Simulation summary

Compound  Space group  Case  Functional  Remark  Result  experiment
tetragonal Sr₂RuNbO₆ (strontium ruthenium niobium oxide)  P4/mbm  -  GGA-PBE  doubtful: it includes the strain energy of another functional's geometry  energy relative to the ordered I4/m structure 27.45 meV per atom  -
A15 vanadium-gallium  Pm3̄n  in the ferromagnetic phase  GGA-PBEsol  -  near-Fermi-level density of states (DOS, window half-width ≈ 0.2 eV) 1.855 states/eV per atom; largest local spin magnetic moment μ_spin 0.000 Bohr magnetons; spin polarization near the Fermi level -3.93 %  -
orthorhombic HfWO₅ (hafnium tungsten oxide)  Pmn2₁  -1.2% strain applied along the [100] axis  HSE06@PBE  -  calculated band gap 2.62 eV  -
4H-SiC  P63mc  -3.6% biaxial strain in the (0001) plane  LDA  -  conduction-band effective mass 0.35 m0  unstrained SiC (4H, P63mc): electron mass = 0.36 m_e (conductivity)
cubic EuRhGe (europium rhodium germanide)  P2₁3  -  PBE+U  -  cell volume per atom 23.9 Å³/atom  -
rhombohedral ordered CdSe₀.₅Te₀.₅  R3̄m  shear strain of +1.5% between the [11̄00] and [0001] directions  PW91  -  near-Fermi-level density of states (DOS, window half-width ≈ 0.2 eV) 0.304 states/eV per atom; average vF 4.300 10⁵ m/s  -
AuSbPF  P3m1  -  PBE+D3(BJ)  -  E_form -0.26 eV per atom  -
tetragonal La₂ScTiO₆ (lanthanum scandium titanium oxide)  P4/mmm  under 4.5 GPa pressure  GGA-PBE  -  near-Fermi-level density of states (DOS, window half-width ≈ 0.2 eV) 0.481 states/eV per atom; spin polarization near the Fermi level 12.49 %  -
WMo3Te8  Pmm2  -  rev-vdW-DF2  -  E_form -0.21 eV per atom  -
rhombohedral Mg₂PI  R3m  -  vdW-DF-cx  -  K0 27 GPa  -
WS2  -  sheet, +3.2% uniaxial strain in its plane, at right angles to a shortest lattice vector  GGA-PBE  -  lowest zone-center optical phonon frequency (negative if imaginary) 278.4 cm^-1  -
tetragonal Cu₃In₂GaSe₆ (copper indium gallium selenide)  P4̄m2  -0.5% isotropic strain within the (001) plane  GGA-PBEsol  -  cell volume per atom 23.2 Å³/atom  -
InGaAlP3  Imm2  -  GW (G0W0 from PBE)  -  calculated lowest direct bandgap 2.109 eV  -
NaLaZr2O6  Cmmm  -  GGA-PBE  -  cell volume per atom 13.9 Å³/atom  -
rhombohedral lithium aluminum ditelluride  R3m  -  PBE+D3(BJ)  -  E_form -0.64 eV per atom  -
gallium monosulfide  -  2D sheet  RPBE  without LO-TO splitting  maximum zone-center phonon frequency (no LO-TO splitting) 348 cm^-1  -
K5AgTe3  P-62m  -  LDA  -  conduction-band effective mass 0.22 m0  -
tetragonal Sc₂TaVO₈ (scandium tantalum vanadium oxide)  I4̄  -3% isotropic strain within the (001) plane  r²SCAN  -  average in-plane stress (tensile positive) -13.92 GPa  -
triclinic GST225  P1  P1 ordering, 44% unlike pairs  PET-OMAD-S (machine-learned potential)  -  energy relative to the ordered Cm structure -0.149 meV per atom  -
tetragonal ordered Hf₀.₅Ti₀.₅O₂  I4₁md  -  LDA  -  orientationally averaged effective hole mass (harmonic average) 2.277 m0  -
Ti3VO8  Immm  -  revTPSS  -  largest local spin magnetic moment μ_spin 0.903 Bohr magnetons  -
MoSSe  -  2D sheet, uniaxially strained in-plane by +0.75%, normal to a shortest lattice vector  GFN1-xTB (tight binding)  -  orientationally averaged effective hole mass (harmonic average) 1.411 m0; E_strain 0.423 meV per atom; uniaxial stress (tension positive) 0.557 N/m  -
cubic SrSnO3  Pm-3m  -  r²SCAN  -  cell volume per atom 13.4 Å³/atom  SrSnO3 (Pnma): volume = 13.07 Å³/atom (diffraction)
orthorhombic Mn₂V₄Si₅ (manganese vanadium silicide)  Ibam  -  GGA-PBE  -  largest local spin magnetic moment μ_spin 2.810 Bohr magnetons  -
trigonal Sn₂GeSe₃  P3̄m1  -  RPBE  -  cell volume per atom 27.8 Å³/atom  -
orthorhombic LiBiSeTe  Pmn2₁  +3% strain applied along the [001] axis  PBE0@PBE  -  calculated band gap 2.03 eV  -
VMoN2  P-3m1  -  GGA-PBE  -  cell volume per atom 9.4 Å³/atom  -
InBr  -  sheet  GGA-PBEsol  -  E_vac − E_VBM 4.96 eV  -
tetragonal PtH₄ (platinum hydride)  I4₁md  +1% isotropic strain within the (001) plane  PET-OMAD-S (machine-learned potential)  -  cell volume per atom 7.9 Å³/atom  -
Si2GeO6  C222  -  HSE  -  calculated band gap 6.65 eV  -
orthorhombic Hf₂WTaO₈ (hafnium tungsten tantalum oxide)  Cmmm  -2% isotropic strain within the (001) plane  SevenNet-l3i5 (machine-learned potential)  -  E_strain 10.93 meV per atom; average in-plane stress (tensile positive) -7.025 GPa  -
rhombohedral Mg₂TiGeO₆  R3  -  HSEsol  -  calculated lowest direct bandgap 4.788 eV  -